{"formula": "Na₂Cu₂CrTe₄", "sg": "C2/m, monoclinic", "xc": "r2SCAN+rVV10", "DOS near EF (about ±0.2 eV) [states/eV per atom]": 0.280, "spin polarization near EF [%]": 6.50, "largest local magnetic moment (spin contribution) [μ_B]": 3.309}
{"formula": "K₃NiO₂", "sg": "P4₂/mnm, tetragonal", "case": "ε_biax = -2% in the (110) plane", "xc": "DFT-PBEsol", "net magnetization [μ_B/atom]": 0.2}
{"formula": "Cs₃RbSe₂", "sg": "I4̄2d, tetragonal", "xc": "DFT-r2SCAN", "mean atomic volume [A^3/atom]": 49}
{"formula": "C₈H₃₂N₄O₁₆P₄", "sg": "I4̄, tetragonal", "xc": "TASK", "electron effective mass [m_e]": 1.12}
{"formula": "4H-ZnS", "sg": "P63mc", "xc": "DFT (LDA)", "theoretical Eg (direct) [eV]": 2.003, "measured": "band gap 3.85 eV (4H)"}
{"formula": "Hf₄Zr₂FeAs₂", "sg": "Amm2, orthorhombic", "case": "-2% [010] uniaxial strain", "xc": "r2SCAN+SOC", "DOS near EF (about ±0.2 eV) [states/eV per atom]": 0.821}
{"formula": "SnGeO₄", "sg": "I4̄, tetragonal", "xc": "CAM-B3LYP", "theoretical E_gap [eV]": 7.7}
{"formula": "La4Ag3Au", "sg": "P4/mmm", "case": "at 4 GPa", "xc": "BEEF-vdW", "DOS near EF (about ±0.2 eV) [states/eV per atom]": 1.150}
{"formula": "PdPt₃Si₈", "sg": "Pm3̄m, cubic", "xc": "SevenNet-l3i5 (machine-learned potential)", "mean atomic volume [A^3/atom]": 16}
{"formula": "Ba₂YZrO₆", "sg": "C2/m, monoclinic", "case": "ε_biax = +1.5% in the (010) plane", "xc": "DFT-r2SCAN", "mean atomic volume [A^3/atom]": 16}
{"formula": "Hg2Zn4SSe5", "sg": "Cm", "xc": "DFT-r2SCAN", "orientationally averaged effective hole mass (harmonic average) [m_e]": 0.217}
{"formula": "LiBa₂AuAs₂", "sg": "P6̄m2, hexagonal", "xc": "DFT-HSE06", "DOS near EF (about ±0.2 eV) [states/eV per atom]": 0.010}
{"formula": "MgTi₃C", "sg": "Pm3̄m, cubic", "xc": "WC", "mean atomic volume [A^3/atom]": 15}
{"formula": "Lu3MoO", "sg": "R-3c", "xc": "DFT-r2SCAN", "ΔHf [eV atom⁻¹]": -1.1}
{"formula": "Y₂Ir₆Al₃B", "sg": "P6̄m2, hexagonal", "xc": "optB88-vdW", "theoretical E_gap [eV]": 0.0}
{"formula": "Zr₃TiO₈", "sg": "P4̄3m, cubic", "xc": "MACE-MPA-0 (machine-learned potential)", "ΔHf [eV atom⁻¹]": -3.4}
{"formula": "Ga₂P₂SnO₈", "sg": "P3̄, trigonal", "case": "constrained to the In₂P₂SnO₈ lattice", "xc": "DFT (LDA)", "theoretical Eg (direct) [eV]": 3.992}
{"formula": "In₂AsPS₆", "sg": "Pmmm, orthorhombic", "xc": "PET-OMAD-S (machine-learned potential)", "highest phonon frequency at q = 0 for the cell used in the calculation [cm⁻¹]": 610.6, "ΔE vs. Imm2 order [meV/atom]": 0.913}
{"formula": "VNb₂Mo₄", "sg": "R3m, rhombohedral", "xc": "PET-OMAD-S (machine-learned potential)", "lowest zone-centre optic mode frequency (negative when imaginary) [cm⁻¹]": 27.89}
{"formula": "SrSiF6", "sg": "R-3", "xc": "DFT-r2SCAN", "theoretical Eg (direct) [eV]": 8.622}
{"formula": "MnPt₃", "sg": "P4/mmm, tetragonal", "case": "ε_biax = +2.4% in the (001) plane", "xc": "SevenNet-0 (machine-learned potential)", "mean atomic volume [A^3/atom]": 14, "measured": "unstrained MnPt3 (Pm-3m): volume 14.83 Å³/atom (diffraction)"}
{"formula": "CrGa", "sg": "Pm-3m", "xc": "PBEsol+DMFT", "largest local d moment surviving at long times in the paramagnet [μ_B]": 2.823, "maximum equal-time d-shell moment [μ_B]": 3.255}
{"formula": "Nb₂NiSb", "sg": "P2₁/m, monoclinic", "case": "constrained to the Nb₂NiAs lattice", "xc": "DFT-r2SCAN", "DOS near EF (about ±0.2 eV) [states/eV per atom]": 0.574, "isotropic shear modulus μ (Hill approximation) [GPa]": 73.80, "VRH Young's modulus [GPa]": 203.7, "ν_VRH": 0.380, "polycrystalline longitudinal sound velocity [km/s]": 6.203, "transverse elastic wave velocity in the polycrystal [km/s]": 2.731}
{"formula": "chalcopyrite AgAlS₂", "case": "+4.5% [110]/[001] shear strain", "xc": "DFT-HSE06", "theoretical E_gap [eV]": 3.1, "measured": "unstrained AgAlS2 (chalcopyrite, I-42d): band gap 3.13 eV"}